- H8Pb8SeTe3 in C2/m: N12 density of states within about 0.4 eV of the Fermi energy 0.169 states/eV per atom
- Ca4CuPdZn2 in P-6m2: r2SCAN+D3(BJ) elastic tensor component C33 37.55 GPa, elastic tensor component C44 10.64 GPa, Poisson's ratio from the Hill-averaged bulk and shear moduli 0.326
- AsV in I41md: PBEsol volume per atom 14.6 Å^3/atom
- CaTi2O4-type Fe3O4: vdW-DF (remark: not the ground state) net magnetization 1.77 Bohr magnetons per atom [measured: Fe3O4 (Fd-3m): saturation moment per atom = 0.586 μB (approximate)]
- PbS4Sr3 in P4/mmm, on the lattice of Sr3CaS4: HSE06 computed E_gap 1.79 eV
- Cu2MnS4Sb in Fmm2, spins parallel: HSE06 maximum local spin moment 4.233 μ_B
- AuBiF6 in Fm-3m: vdW-DF3-opt1 volume per atom 20.3 Å^3/atom
- Mg5Pd4Co in P4/mmm: r2SCAN density of states within about 0.2 eV of the Fermi energy 0.358 states/eV per atom
- Cu2MgS4Si in I-42m: r2SCAN volume per atom 18.7 Å^3/atom [measured: Cu2MgS4Si (Pmn21): volume = 18.83 Å³/atom (293 K, diffraction)]
- Cs3F6Sc in Fm-3m: PBE0 computed lowest direct bandgap 9.094 eV
- AlCu8 in I4/mmm: MACE-MPA-0 (machine-learned potential) bulk elastic modulus 129 GPa
- GaN4Sc3 in C2/m: SevenNet-l3i5 (machine-learned potential) volume per atom 11.2 Å^3/atom